Q: What does r2SCAN give for CrNiSe2 (space group P-3m1) (+1.6% uniaxial deformation along [1-100], cell otherwise fixed)?
A: The total magnetic moment per atom is 0.50 μ_B/atom.

When LaCo5 (P6/mmm) is measured, the net moment is 1.41 μB/atom (at 4.2 K, by magnetisation measurements).
Q: What does PBEsol give for CaCu5-type LaCo5?
A: The total magnetic moment per atom is 1.14 μ_B/atom.

Task: estimate the PBE+U result for EuNi3C (space group Imma).
Answer: total magnetic moment per atom 1.40 μ_B/atom

Task: estimate the WC result for Fe2PtNi9 (space group P4/mmm).
Answer: total magnetic moment per atom 0.93 μ_B/atom

Q: What does HSE03 give for NbV3O8 (space group Cmmm)?
A: The total magnetic moment per atom is 0.33 μ_B/atom.

Task: estimate the r2SCAN result for B2 TiCu (space group Pm-3m).
Answer: total magnetic moment per atom 0.50 μ_B/atom

Q: What does PBE+U give for Ag6MnFe2O6 (space group C2/c)?
A: The total magnetic moment per atom is 0.00 μ_B/atom.

Q: What does PBE give for CdCo2O3 (space group I-4m2) (remark: not the ground state)?
A: The total magnetic moment per atom is 1.00 μ_B/atom.

Q: What does r2SCAN give for La2MnTiO6 (space group Fm-3m)?
A: The total magnetic moment per atom is 0.49 μ_B/atom.

Q: What does r2SCAN give for PtPdFe2 (space group P4mm)?
A: The total magnetic moment per atom is 1.67 μ_B/atom.

Q: What does LDA give for Pb2FeN2 (space group I4/mmm)?
A: The total magnetic moment per atom is 0.64 μ_B/atom.

Task: estimate the PBE result for MnFe2Pt2Co7 (space group Pmm2).
Answer: total magnetic moment per atom 1.75 μ_B/atom

Q: What does r2SCAN give for BaLu2MnF10 (space group I4/mmm)?
A: The total magnetic moment per atom is 0.36 μ_B/atom.

Task: estimate the revPBE result for Ti5Cr2N7 (space group C2/m) (C2/m atomic arrangement with 33% mixed pairs).
Answer: total magnetic moment per atom 0.28 μ_B/atom

Task: estimate the LDA result for A-site-ordered perovskite CaMn3V4O12.
Answer: total magnetic moment per atom 0.90 μ_B/atom

Q: What does r2SCAN give for CoAg2Al (space group P3m1) (remark: doubtful)?
A: The total magnetic moment per atom is 0.34 μ_B/atom.

Task: estimate the RPBE result for Fe2CoPd (space group Pmmm).
Answer: total magnetic moment per atom 1.90 μ_B/atom

Task: estimate the r2SCAN+rVV10 result for MnCrAl2 (space group Fm-3m) (same cell size and shape as MnCrGa2).
Answer: total magnetic moment per atom 1.18 μ_B/atom

When LaMnSi2 (Cmcm) is measured, the net moment is 0.45 μB/atom (extrapolated to infinite field, at 4.2 K, by magnetic measurements, on a polycrystal).
Q: What does PBEsol give for LaMnSi2 (space group Cmcm)?
A: The total magnetic moment per atom is 0.45 μ_B/atom.

Q: What does r2SCAN give for Li4TaFe3O8 (space group P2)?
A: The total magnetic moment per atom is 0.31 μ_B/atom.

Q: What does PBE+U give for CsTlVO3 (space group Cmcm)?
A: The total magnetic moment per atom is 0.17 μ_B/atom.

As measured, Fe0.5Ni0.5 (alloy, Fm-3m) has a saturation moment per atom of 1.65 μB (magnetisation).
Q: What does PBEsol give for L10 NiFe (space group P4/mmm)?
A: The total magnetic moment per atom is 1.60 μ_B/atom.

In experiments on PtNi3 (Pm-3m), the saturation moment per atom is 0.38 μB (Cu3Au type (L1_2), ordered, annealed, ordered; extrapolated to 0 K).
Task: estimate the PBEsol result for L12 PtNi3 (space group Pm-3m).
Answer: total magnetic moment per atom 0.60 μ_B/atom

Q: What does r2SCAN give for Rb2TlCr3F12 (space group R-3m)?
A: The total magnetic moment per atom is 0.50 μ_B/atom.